First-principles data

According to rev-vdW-DF2, VWN2 in Pmn21 (+4.5% biaxial strain in the (001) plane) has a density of states within about 0.2 eV of the Fermi level of 0.674 states/eV per atom.
When HfSrO3 (Pnma) is measured, the band gap is 6.1 eV (film, spectroscopic ellipsometry). At the HSE06 level, tetragonal HfSrO3 in I4/mcm, No. 140 shows a calculated smallest direct gap of 5.632 eV.
When unstrained Ge (4-layer polytype, P63/mmc) is measured, the highest zone-centre phonon is 299 cm⁻¹ (powder, Raman). According to PET-OMAD-S (machine-learned potential), hexagonal-diamond Ge in P6_3/mmc, No. 194 (+3% uniaxial deformation along [11-20]) (remark: without LO-TO splitting) has a top optical phonon of 278 cm⁻¹.
According to LDA, ordered Sb2Se0.5Te2.5 in P1, No. 1 (-1% isotropic strain within the (010) plane) has a volume of 30.1 Å³ per atom.
According to PBEsol, Ta2LiKO6 in R32, No. 155 has a volume of 12.0 Å³ per atom.
According to GLLB-SC, Ta2LiRbO6 in R32, No. 155 (external pressure of 10 GPa) has a hole mass (harmonic mean over directions) of 1.837 m_e.
At the LDA level, CoPd3 in C2/c, No. 15 shows a calculated band gap of 0.00 eV.
Experiment gives TiBaO3 (Pm-3m) a volume of 12.89 Å³/atom (diffraction). At the PBEsol level, cubic TiBaO3 in Pm-3m, No. 221 shows a volume of 12.6 Å³ per atom.
Experimentally, FeLaO3 (Pnma) at ambient pressure has a volume of 12.10 Å³/atom (50 K, diffraction). At the PBE level, cubic FeLaO3 (external pressure of 6 GPa) shows a volume of 11.1 Å³ per atom.
According to WC, NbZr2HfO8 in P-4m2, No. 115 (remark: doubtful) has a density of states within about 0.4 eV of the Fermi level of 0.253 states/eV per atom.
According to RPBE, Al2InScO6 in R3, No. 146 has an energy of formation of -2.58 eV per atom.
In experiments on unstrained ZnS (F-43m), the volume is 20.51 Å³/atom (diffraction). At the LDA level, zinc-blende ZnS (-0.5% isotropic strain within the (111) plane) shows a volume of 18.6 Å³ per atom.
As measured, unstrained BiLi3 (Fm-3m) has a band gap of 0.7 eV (thermal gap). According to WC, BiLi3 in P6_3/mmc, No. 194 (+2.4% uniaxial deformation along [11-20]) has a calculated band gap of 0.34 eV.
At the EAM (force field) level, CuCo3 in P4/mmm shows an elastic constant C44 of 95.53 GPa, a Poisson's ratio (Hill average) of 0.329, a longitudinal speed of sound in a polycrystal of 5.214 km/s, a transverse speed of sound in a polycrystal of 2.633 km/s and an elastic Debye temperature of 391.5 K.
At the r2SCAN level, a sheet of CuCo2I6 (remark: doubtful) shows a net moment of 0.15 μB per atom.
At the GLLB-SC level, ZnCd2SeTe2 in Imm2, No. 44 (+2% isotropic strain within the (100) plane) shows a mean electron mass of 0.08 electron masses.
According to LDA, Hg7SeSTe5 in Cm (+1.5% biaxial strain in the (001) plane, other dimensions held) has a mean distance to the nearest neighbour of 2.710 Å, a shortest distance from Te to its first shell of neighbours of 2.792 Å and a longest distance from Te to its first shell of neighbours of 2.834 Å.
Measurements on HfS2 (P-3m1) find a density of 6.03 g/cm³ (hexagonal, theoretical density) and a = 3.64 Å (hexagonal). At the PBE+D3(BJ) level, 1T-HfS2 shows a density of 6.242 g/cm³, a mean distance to the nearest neighbour of 2.536 Å, a lattice constant a of 3.598 Å, a lattice constant c of 5.755 Å and a mean distance from the S site to its 3 nearest neighbours of 2.536 Å.
As measured, unstrained TiGa3 (I4/mmm) has a volume of 15.75 Å³/atom (diffraction). At the PBEsol level, D022-TiGa3 in I4/mmm (-0.8% biaxial strain in the (100) plane) shows a volume of 15.0 Å³ per atom.
According to PBE, CoIrGeSi in P2_1, No. 4 (-1.5% isotropic strain within the (001) plane) has an energy relative to the unstrained cell of 4.275 meV/atom and a mean in-plane stress, positive in tension of -3.326 GPa.
At the LAK level, ordered Ge2.5Si0.5N4 in I-4, No. 82 (remark: doubtful: it includes the strain energy of another functional's geometry) shows an energy of formation of -0.26 eV per atom.
At the r2SCAN level, PtTiSi in Pnma, No. 62 shows a volume of 14.8 Å³ per atom.
According to PBEsol, ordered Mg0.25Zn0.75S in P3m1, No. 156 (remark: doubtful: it includes the strain energy of another functional's geometry) has an energy of formation of -0.96 eV per atom.
According to HSE06, Ga2BP3 in P3m1, No. 156 (external pressure of 1.5 GPa) has a calculated band gap of 1.66 eV.